First-principles data

Crystal	Space group	Functional	Remark	ΔHf [eV/atom]	measured
P₂Se	I4₁/amd, tetragonal	PET-OMAD-S (machine-learned potential)	-	0.14	-
Hf₃ZrO₈	I4̄2m, tetragonal	LDA	doubtful: it includes the strain energy of another functional's geometry	-3.94	-
HfTa₂C₃	I4/mmm, tetragonal	GGA-PBEsol	-	-0.80	-
SrMgCr₄O₈	Imm2, orthorhombic	PBE+U	-	-2.17	-
3R-MoSSe	-	LDA	doubtful: it includes the strain energy of another functional's geometry	-0.90	-
L12 AuCu₃	Pm3̄m, cubic	PET-OMAD-S (machine-learned potential)	-	-0.05	formation enthalpy -0.0694 eV/atom (L12)
Hf₂NbTiO₈	P4̄2m, tetragonal	GGA-PBEsol	doubtful: the run may have ended in a false, metastable or unconverged electronic or spin state	-3.24	-
L12 ZnPt₃	Pm3̄m, cubic	SCAN	doubtful: it includes the strain energy of another functional's geometry	-0.40	-
Tm₂Cu₉Mn₃P₇	Pm, monoclinic	GGA-PBE	-	-0.44	-
Ga₂PAs	P3m1, trigonal	GGA-PBEsol	-	-0.34	-
Hf₂Mo₂N₃	R3m, rhombohedral	PET-OMat-S (machine-learned potential)	-	-0.61	-
KNaTa₂O₆	P4/mmm, tetragonal	GGA-PBE	-	-2.66	-
HfZr₂CN₂	P3m1, trigonal	LAK	doubtful: it includes the strain energy of another functional's geometry	-1.60	-
LaNi₂BiSi	I4mm, tetragonal	GGA-PBE	-	-0.57	-
Sc4YN5	I4/mmm	BLYP	-	-1.87	-
TiScO₃	R3c, rhombohedral	SevenNet-l3i5 (machine-learned potential)	-	-3.17	-
Hf₂TiNiSi₈	Pm, monoclinic	GGA-PBEsol	-	-0.49	-
TaSbF	P3m1, trigonal	PBE+D3(BJ)	-	-0.85	-
β-silicon nitride	P6₃/m, hexagonal	PW91	-	-1.22	formation enthalpy -828 kJ/mol (powder, 298.15 K, fluorine combustion calorimetry)
BaPbHf₂O₆	P4/mmm, tetragonal	GGA-PBEsol	-	-3.06	-
ZrTiSn₂Te₈	P2/m, monoclinic	GGA-PBEsol	doubtful: it includes the strain energy of another functional's geometry	-0.41	-
Bi₄P	I4/mmm, tetragonal	r²SCAN	doubtful: it includes the strain energy of another functional's geometry	0.35	-
Zr₂W₂C₃	R3m, rhombohedral	PET-OMat-S (machine-learned potential)	-	-0.49	-
K₃Cl₂I	P6̄m2, hexagonal	MACE-MPA-0 (machine-learned potential)	-	-1.86	-